compound & symmetry & case & experiment & functional & volume per atom [Å^3/atom] \\
\hline
rock-salt ZnS & - & - & ZnS (P63mc): volume = 19.81 Å³/atom (diffraction) & DFT (PBEsol) & 15.8 \\
rhombohedral Ga₅N₂PAs₂ & R3m & - & - & hybrid DFT (HSE06) & 17.5 \\
Zr3Ga & P63/mmc & - & - & PET-OMAD-S (machine-learned potential) & 20.0 \\
AlB2 & P6/mmm & -1% uniaxial strain along [0001] & - & DFT (PBEsol) & 8.4 \\
γ-Si₃N₄ & - & +1% biaxial strain in the (111) plane & unstrained Si3N4 (P63/m): volume = 10.42 Å³/atom (diffraction) & DFT (r2SCAN) & 8.4 \\
NbRhPtZn & F222 & - & - & DFT (r2SCAN) & 14.9 \\
W2Nb2Ge3Si5 & P4mm & - & - & HSEsol & 14.2 \\
cubic FeRuZrSc & F4̄3m & - & - & DFT (r2SCAN) & 16.1 \\
rhombohedral LaHCl₂ & R3m & - & - & SevenNet-l3i5+D3(BJ) (machine-learned potential) & 22.1 \\
AgAlS2 & P-4m2 & - & AgAlS2 (P3m1): volume = 18.14 Å³/atom (diffraction) & PET-OMat-S (machine-learned potential) & 21.6 \\
rhombohedral InCdSbTe & R3m & - & - & DFT (PBEsol) & 34.5 \\
hexagonal PtZr₆Sb₂ & P6̄2m & +2.4% biaxial strain in the (11-20) plane & - & MS-B86bl & 22.5 \\